BaSrZrTiO6 (space group P42/mmc)
functional: r²SCAN
computed band gap: 2.9 eV

rocksalt YbS (space group Fm-3m)
functional: HSE06+SOC
computed band gap: 0.3 eV
observed: optical gap = 1.1 eV (optical absorption)

La2MnAlO6 (space group P4/mmm), under 4 GPa pressure
functional: HSE06
computed band gap: 0.0 eV

Ag2ZnPbS4 (space group I-42m)
functional: PBE
computed band gap: 0.0 eV

SrPbHfTiO6 (space group Pm), at 6 GPa
functional: HSE06
computed band gap: 3.7 eV

Hf3ZrS8 (space group Pmm2)
functional: HSE06@PBE
computed band gap: 1.7 eV

K4NaCl5 (space group R-3m), (0001)-plane biaxial strain: +2.4%
functional: PW91
computed band gap: 4.8 eV

Cd5Ga3 (space group C2/m), in the unit cell of Tl5Ga3
functional: PBE
computed band gap: 0.0 eV

Ca4PdO6 (space group R-3c)
functional: HSE06@PBE
computed band gap: 3.6 eV

rock-salt PbSe (space group Fm-3m)
functional: HSE06
computed band gap: 0.6 eV
observed: band gap = 0.27 eV (cubic, 300 K)

Al2B4N5P (space group P3m1)
functional: optB88-vdW
computed band gap: 0.0 eV

orthorhombic GeS
functional: GW (G₀W₀@PBE)
computed band gap: 1.5 eV
observed: band gap = 1.69 eV (orthorhombic layered alpha-GeS, 0 K, optical absorption)

Nb2CoNiSi2 (space group R-3m), in the unit cell of W2CoNiSi2
functional: r²SCAN
computed band gap: 0.0 eV

Ti3GeO8 (space group Cmmm), (010)-plane biaxial strain: +2.4%
functional: HSE06
computed band gap: 2.9 eV

SnBi2Te4 (space group I-4m2), under 2 GPa pressure
functional: PBE
computed band gap: 0.0 eV

AlSc4N5 (space group R-3m)
functional: HSE06
computed band gap: 1.2 eV

GaIn2N3 (space group P3m1)
functional: LDA
remark: doubtful: so small a gap may close between the k-points
computed band gap: 0.0 eV

La5Pb3 (space group P63/mcm), on the lattice of La5Sn3
functional: PBE
computed band gap: 0.0 eV

Pb5SeTe4 (space group R-3m), -4.5% strain applied along the [11-20] axis
functional: HSE06
computed band gap: 0.5 eV

CsCl-type CsBr
functional: HSE06
computed band gap: 5.4 eV
observed: band gap = 7.3 eV

BaSrTiSnO6 (space group F-43m)
functional: HSE06
computed band gap: 4.7 eV

Be3ZnO3S (space group Pm)
functional: PBEsol
computed band gap: 1.4 eV

diamond (C)
functional: GW (G₀W₀@PBE)
computed band gap: 5.5 eV
observed: band gap = 5.47 eV (diamond)

GeInSbS4 (space group I-4m2)
functional: optB88-vdW
computed band gap: 0.0 eV